Crystal; Symmetry; Theory; Density of states within about 0.2 eV of the Fermi level [states/eV per atom]; Mean Fermi velocity [10⁵ m/s]; Spin polarisation near the Fermi level [%]; Largest spin moment on one atom [μB]; experiment
Heusler TiCo2Sn; Fm-3m; MS1; 0.218; 4.673; 98.61; 1.211; ordered moment 1.03 μB (for Co, Moment per Co)